{"compound": "Ta3Mo5", "space_group": "Fmmm", "method": "EAM (force field)", "remark": "without LO-TO splitting", "highest optical phonon frequency at Γ [cm-1]": 265}
{"compound": "SrMgCdN2", "space_group": "I4mm", "system": "on the lattice of SrMgZnN2", "method": "r2SCAN", "remark": "without LO-TO splitting", "highest optical phonon frequency at Γ [cm-1]": 795}
{"compound": "ZnAuMg", "space_group": "#6", "method": "PBEsol", "remark": "without LO-TO splitting", "highest optical phonon frequency at Γ [cm-1]": 283}
{"compound": "Sn8CoFe3", "space_group": "#89", "method": "MACE-MPA-0 (machine-learned potential)", "remark": "without LO-TO splitting", "highest optical phonon frequency at Γ [cm-1]": 179}
{"compound": "Sn3ZrS6Se2", "space_group": "#12", "method": "PET-OMat-S (machine-learned potential)", "remark": "without LO-TO splitting", "highest optical phonon frequency at Γ [cm-1]": 302}
{"compound": "Ga2InBAs3P", "space_group": "#8", "method": "PBEsol", "remark": "without LO-TO splitting", "highest optical phonon frequency at Γ [cm-1]": 614}
{"compound": "wurtzite BP", "space_group": "#186", "system": "under biaxial strain of +0.75% in the (11-20) plane", "method": "WC", "remark": "without LO-TO splitting", "highest optical phonon frequency at Γ [cm-1]": 813, "observed": "unstrained BP (zinc blende, F-43m): highest zone-centre phonon 794 cm⁻¹ (300 K, Raman scattering)"}
{"compound": "SrCaPt2Ga", "space_group": "Imm2", "system": "-1.5% biaxial strain in the (010) plane, other dimensions held", "method": "PBEsol", "remark": "without LO-TO splitting", "highest optical phonon frequency at Γ [cm-1]": 231}
{"compound": "BaNa4As2", "space_group": "#166", "method": "SG4", "remark": "without LO-TO splitting", "highest optical phonon frequency at Γ [cm-1]": 214}
{"compound": "NbAg3S4", "space_group": "#217", "method": "r2SCAN", "remark": "without LO-TO splitting", "highest optical phonon frequency at Γ [cm-1]": 404}
{"compound": "MgCd2HgS4", "space_group": "Pm", "method": "PBEsol", "remark": "without LO-TO splitting", "highest optical phonon frequency at Γ [cm-1]": 334}
{"compound": "PtS", "space_group": "#131", "system": "(100) in-plane biaxial strain of -4.5%, no out-of-plane cell relaxation", "method": "PBEsol", "remark": "without LO-TO splitting", "highest optical phonon frequency at Γ [cm-1]": 563}
{"compound": "NiCoBaP2", "space_group": "#119", "method": "r2SCAN", "remark": "without LO-TO splitting", "highest optical phonon frequency at Γ [cm-1]": 354}
{"compound": "Mg2C", "space_group": "#225", "system": "under biaxial strain of +0.75% in the (110) plane", "method": "r2SCAN", "remark": "without LO-TO splitting", "highest optical phonon frequency at Γ [cm-1]": 416}
{"compound": "InHg2AgSe4", "space_group": "#121", "system": "under biaxial strain of -3% in the (001) plane", "method": "r2SCAN", "remark": "without LO-TO splitting", "highest optical phonon frequency at Γ [cm-1]": 206}
{"compound": "Ga3In2AsSb4", "space_group": "#44", "method": "PBEsol", "remark": "without LO-TO splitting", "highest optical phonon frequency at Γ [cm-1]": 223}
{"compound": "Pb4CdSe2Te3", "space_group": "R3m", "method": "GFN1-xTB (tight binding)", "remark": "without LO-TO splitting", "highest optical phonon frequency at Γ [cm-1]": 179}
{"compound": "Mn2ScSi2", "space_group": "#139", "method": "HSE06", "remark": "doubtful; without LO-TO splitting", "highest optical phonon frequency at Γ [cm-1]": 497}
{"compound": "CdIrSr2", "space_group": "#8", "system": "under biaxial strain of +0.75% in the (001) plane", "method": "PBEsol", "remark": "without LO-TO splitting", "highest optical phonon frequency at Γ [cm-1]": 176}
{"compound": "Au2TiNb2", "space_group": "#139", "method": "HSE06", "remark": "without LO-TO splitting", "highest optical phonon frequency at Γ [cm-1]": 276}
{"compound": "LiSi2Sb3", "space_group": "#44", "method": "HISS", "remark": "without LO-TO splitting", "highest optical phonon frequency at Γ [cm-1]": 406}
{"compound": "CoMn", "space_group": "#221", "system": "under biaxial strain of +2.4% in the (110) plane", "method": "r2SCAN", "remark": "without LO-TO splitting", "highest optical phonon frequency at Γ [cm-1]": 280}
{"compound": "LaGeN2F", "space_group": "Cmcm", "method": "PBEsol", "remark": "without LO-TO splitting", "highest optical phonon frequency at Γ [cm-1]": 955}
{"compound": "NbMo4Si", "space_group": "Amm2", "system": "+2% uniaxial strain along [001]", "method": "PET-OMat-S (machine-learned potential)", "remark": "without LO-TO splitting", "highest optical phonon frequency at Γ [cm-1]": 283}
{"compound": "paramontroseite VO2", "system": "under biaxial strain of +1% in the (001) plane", "method": "r2SCAN", "remark": "without LO-TO splitting", "highest optical phonon frequency at Γ [cm-1]": 605, "observed": "unstrained VO2 (low-temperature phase, P21/c): highest zone-centre phonon 710 cm⁻¹ (infrared-active, E perpendicular to a_m, infrared spectroscopy)"}
{"compound": "GaInAsP", "space_group": "#115", "system": "uniaxially strained by +1.5% along [001], zero transverse strain", "method": "GFN1-xTB (tight binding)", "remark": "without LO-TO splitting", "highest optical phonon frequency at Γ [cm-1]": 342}
{"compound": "Hf2MgCaO6", "space_group": "#44", "method": "MACE-MPA-0 (machine-learned potential)", "remark": "without LO-TO splitting", "highest optical phonon frequency at Γ [cm-1]": 772}
{"compound": "In3Al2P4Sb", "space_group": "Imm2", "system": "+1.6% uniaxial strain along [100]", "method": "SevenNet-0 (machine-learned potential)", "remark": "without LO-TO splitting", "highest optical phonon frequency at Γ [cm-1]": 368}
{"compound": "BiSc2AsO6", "space_group": "#160", "method": "r2SCAN+D3(BJ)", "remark": "without LO-TO splitting", "highest optical phonon frequency at Γ [cm-1]": 761}
{"compound": "YAuCuSi2", "space_group": "I-4m2", "method": "PET-OMAD-S (machine-learned potential)", "remark": "without LO-TO splitting", "highest optical phonon frequency at Γ [cm-1]": 480}
{"compound": "CuIn2PSe2", "space_group": "I-4m2", "method": "PET-OMAD-S (machine-learned potential)", "remark": "without LO-TO splitting", "highest optical phonon frequency at Γ [cm-1]": 308}
{"compound": "Al2PtRu", "space_group": "#123", "method": "PBEsol", "remark": "without LO-TO splitting", "highest optical phonon frequency at Γ [cm-1]": 337}